- phenacite-type germanium(IV) nitride, (0001) face, 4.7 Å film: r²SCAN ionisation energy 6.33 eV
- 3R-MoSSe, atomically thin sheet, 4 layers: optB86b-vdW (remark: doubtful) ionisation energy 3.81 eV
- LiH (Fm-3m), (110) surface, 11.4 Å film: r²SCAN ionisation energy 4.60 eV
- GeSi$_{4}$ (C2/m), (100) face, 11.3 Å film, hydrogen-capped: PBE ionisation energy 4.79 eV
- cuprite (copper(I) oxide), (111) face, 4.9 Å film: PBE ionisation energy 5.22 eV; vs expt.: ionisation energy 5.78 eV ((111) face, 90 K, 6 eV laser photoemission)
- InAlPSb (R3m), (11$\bar{2}$0) face, 10.5 Å film: rev-vdW-DF2 ionisation energy 4.86 eV
- ZnF2, (001) film, about 8 Å thick, with Cd for the outermost Zn: LDA ionisation energy 6.94 eV
- InGaSb$_{2}$ (P3m1), (11$\bar{2}$0) face, 9.1 Å film: PBEsol+D3 ionisation energy 4.68 eV
- 1T-HfS2 (P-3m1), sheet, 3 layers: optB88-vdW ionisation energy 6.71 eV
- rock-salt silver(I) chloride (Fm$\bar{3}$m), (110) face, 21.2 Å film: PBEsol ionisation energy 5.46 eV; vs expt.: AgCl (Fm-3m): ionisation energy 6 eV (photoemission threshold)
- Ti2N2O (Cmc21), (110) surface, 20.5 Å film: PBE ionisation energy 4.59 eV
- BaSr$_{4}$O$_{5}$ (Immm), (010) face, 10.4 Å film: PBEsol ionisation energy 3.55 eV